Computed values

formula, symmetry, system, functional, remark, result, lab value
trigonal AlYO3, P3m1, -, PBEsol, -, elastic constant C13 64.76 GPa; elastic constant C33 77.76 GPa; elastic constant C44 56.11 GPa; Poisson's ratio (Hill average) 0.349; longitudinal speed of sound in a polycrystal 5.652 km/s; transverse speed of sound in a polycrystal 2.723 km/s, "AlYO3 (Pnma): longitudinal speed of sound 8.13 km/s (at room temperature, from the elastic moduli and density); AlYO3 (perovskite structure, Pnma): transverse speed of sound 4.57 km/s (polycrystal)"
Na3Cl2Br, P-6m2, -, PW91, -, elastic constant C13 12.32 GPa; elastic constant C33 56.22 GPa; elastic constant C44 5.06 GPa, -
tetragonal W2SiC, P4/mmm, in the Ta2SiC lattice, r2SCAN, -, elastic constant C13 105.8 GPa; elastic constant C33 365.0 GPa; elastic constant C44 43.74 GPa; Poisson's ratio (Hill average) 0.336; longitudinal speed of sound in a polycrystal 4.821 km/s; transverse speed of sound in a polycrystal 2.398 km/s, -
hexagonal NiAg, P-6m2, -, LDA, -, elastic constant C13 114.3 GPa; elastic constant C33 297.0 GPa; elastic constant C44 45.16 GPa; Poisson's ratio (Hill average) 0.352; longitudinal speed of sound in a polycrystal 4.968 km/s; transverse speed of sound in a polycrystal 2.375 km/s, -
trigonal MgGeNP, P3m1, -, PBEsol, -, elastic constant C13 32.41 GPa; elastic constant C33 155.0 GPa; elastic constant C44 20.79 GPa; Poisson's ratio (Hill average) 0.289; longitudinal speed of sound in a polycrystal 6.194 km/s; transverse speed of sound in a polycrystal 3.376 km/s, -
trigonal Al3SbAs2, P3m1, -, PBE, -, elastic constant C13 30.15 GPa; elastic constant C33 122.1 GPa; elastic constant C44 31.03 GPa, -
Zn3SeTe2, I-4m2, -, PBEsol, -, elastic constant C13 43.82 GPa; elastic constant C33 73.23 GPa; elastic constant C44 33.40 GPa; Poisson's ratio (Hill average) 0.301; longitudinal speed of sound in a polycrystal 3.954 km/s; transverse speed of sound in a polycrystal 2.110 km/s, -
tetragonal Pb2HfTiO6, P4mm, -, r2SCAN, -, elastic constant C13 87.71 GPa; elastic constant C33 120.8 GPa; elastic constant C44 34.23 GPa; Poisson's ratio (Hill average) 0.316; longitudinal speed of sound in a polycrystal 4.575 km/s; transverse speed of sound in a polycrystal 2.374 km/s, -
tetragonal RuCoAl2, P4/mmm, -, PBEsol, -, elastic constant C13 143.6 GPa; elastic constant C33 340.4 GPa; elastic constant C44 134.8 GPa; Poisson's ratio (Hill average) 0.258; longitudinal speed of sound in a polycrystal 7.065 km/s; transverse speed of sound in a polycrystal 4.037 km/s, -
hexagonal Al2SeS, P-6m2, -, PBE+D3(BJ), -, elastic constant C13 9.55 GPa; elastic constant C33 37.33 GPa; elastic constant C44 8.54 GPa; Poisson's ratio (Hill average) 0.251, -
rhombohedral InAlO3, R3c, -, PBE, -, elastic constant C13 81.37 GPa; elastic constant C33 239.6 GPa; elastic constant C44 84.02 GPa; Poisson's ratio (Hill average) 0.263; longitudinal speed of sound in a polycrystal 7.006 km/s; transverse speed of sound in a polycrystal 3.974 km/s, -
tetragonal B2NP, P-4m2, -, LDA, -, elastic constant C13 124.0 GPa; elastic constant C33 524.0 GPa; elastic constant C44 258.1 GPa; Poisson's ratio (Hill average) 0.148; Vickers hardness (empirical estimate) 33.58 GPa; longitudinal speed of sound in a polycrystal 12.83 km/s, -
tetragonal GaBP2, P-4m2, -, r2SCAN, -, elastic constant C13 74.17 GPa; elastic constant C33 237.8 GPa; elastic constant C44 95.46 GPa; Poisson's ratio (Hill average) 0.214; Vickers hardness (empirical estimate) 12.90 GPa; longitudinal speed of sound in a polycrystal 7.934 km/s, -
Cd2AsCl, P3m1, -, PBE+D3(BJ), doubtful, elastic constant C13 18.67 GPa; elastic constant C33 31.30 GPa; elastic constant C44 6.20 GPa, -
rhombohedral Li3BiTe3, R3c, -, PBEsol, -, elastic constant C13 10.75 GPa; elastic constant C33 29.07 GPa; elastic constant C44 9.34 GPa, -
KSr2AsI2, P-6m2, -, PBE, -, elastic constant C13 9.15 GPa; elastic constant C33 45.58 GPa; elastic constant C44 11.04 GPa, -